{"compound": "VAuGa", "space_group": "No. 129", "method": "r2SCAN", "imaginary part of the interband dielectric function at 0.5 eV": 38, "imaginary part of the interband dielectric function at 0.75 eV": 23, "imaginary part of the interband dielectric function at 1 eV": 18, "imaginary part of the interband dielectric function at 1.25 eV": 21, "imaginary part of the interband dielectric function at 1.5 eV": 30, "imaginary part of the interband dielectric function at 2 eV": 25}
{"compound": "C12H8CoN4", "space_group": "C2/c", "method": "r²SCAN+rVV10", "elastic constant C44 [GPa]": 6.9, "elastic constant C55 [GPa]": 8.9, "elastic constant C66 [GPa]": 3.2, "elastic constant C15 [GPa]": -19.1, "elastic constant C25 [GPa]": -1.5, "elastic constant C35 [GPa]": -0.5}
{"compound": "K2MoO2(PO4)", "space_group": "No. 42", "method": "r²SCAN+U", "density-of-states mass of conduction electrons [m_e]": 8.3, "effective density of states in the conduction band at 300 K [per cm³]": 6e+20, "energy of the next same-spin conduction band above the lowest conduction band [eV]": 0.50, "effective hole mass [m_e]": 12, "hole DOS mass m_dh [m_e]": 12, "VB effective density of states at 300 K [per cm³]": 1e+21}
{"compound": "C19H12INO", "space_group": "No. 4", "method": "r²SCAN+rVV10", "density-of-states mass of conduction electrons [m_e]": 6.6, "effective density of states in the conduction band at 300 K [per cm³]": 4.3e+20, "energy separation to the next conduction band [eV]": 0.00, "effective hole mass [m_e]": 13, "hole DOS mass m_dh [m_e]": 14, "VB effective density of states at 300 K [per cm³]": 1.4e+21}
{"compound": "TiO", "space_group": "P1", "method": "r²SCAN+U", "volume [Å³/atom]": 11, "expt.": "TiO (Fm-3m): volume = 9.11 Å³/atom (diffraction)"}
{"compound": "Fe2IrCu", "space_group": "No. 65", "method": "r2SCAN", "enthalpy of formation [eV/atom]": 0.0}
{"compound": "SrMnIn4", "space_group": "No. 63", "method": "r2SCAN", "Mn local moment [Bohr magnetons]": 3.94}
{"compound": "LaNiZn", "space_group": "No. 12", "method": "r2SCAN", "ε_1 at 633 nm": -4.1, "ε_2 at 633 nm": 18}
{"compound": "Sr2NiPd4As3", "space_group": "No. 115", "method": "r2SCAN", "occupation n_3d per Ni atom": 8.9, "Ni 3d-band center vs. E_F (occupied states) [eV]": -1.66, "occupation n_4d per Pd atom": 9.3, "Pd 4d-band center vs. E_F (occupied states) [eV]": -3.41, "occupation n_4s per As atom": 1.7, "As 4s-band center vs. E_F (occupied states) [eV]": -11.54}
{"compound": "Sr14Sn3P12", "space_group": "No. 146", "method": "r²SCAN+rVV10", "enthalpy of formation [eV/atom]": -1.2}
{"compound": "C3H6N4O5", "space_group": "No. 14", "method": "r²SCAN+rVV10", "enthalpy of formation [eV/atom]": -0.2}
{"compound": "CaCu6Ga6", "space_group": "No. 71", "method": "r2SCAN", "imaginary part of the interband dielectric function at 0.5 eV": 71, "imaginary part of the interband dielectric function at 0.75 eV": 59, "imaginary part of the interband dielectric function at 1 eV": 53, "imaginary part of the interband dielectric function at 1.25 eV": 43, "imaginary part of the interband dielectric function at 1.5 eV": 32, "imaginary part of the interband dielectric function at 2 eV": 27}
{"compound": "SrV6O11", "space_group": "No. 9", "method": "r²SCAN+U shifted to the HSE06 gap", "refractive index at 589 nm for light polarized along b": 2.39, "principal index of refraction at λ = 589 nm with vibration direction 25° from c": 2.63, "refractive index at 589 nm in a direction 25° from the a axis": 3.31}
{"compound": "ZrZnAl", "space_group": "No. 187", "method": "r2SCAN", "occupation n_4d per Zr atom": 3.4, "Zr 4d-band center vs. E_F (occupied states) [eV]": -1.93, "occupation n_3d per Zn atom": 9.9, "Zn 3d-band center vs. E_F (occupied states) [eV]": -7.54, "occupation n_3p per Al atom": 2.7, "Al 3p-band center vs. E_F (occupied states) [eV]": -2.87}
{"compound": "La3MgAg2", "space_group": "No. 123", "method": "r2SCAN", "bulk modulus of elasticity [GPa]": 44.1}
{"compound": "YAu5", "space_group": "No. 216", "method": "r2SCAN", "remark": "metallic, and in good metals electrons carry most of the heat", "B/G": 4.80, "compressional wave velocity [km s⁻¹]": 3.33, "transverse acoustic velocity [km s⁻¹]": 1.34, "mean sound speed [km s⁻¹]": 1.52, "Debye temperature [K]": 168, "minimum lattice thermal conductivity κ_min [W/(m·K)]": 0.46}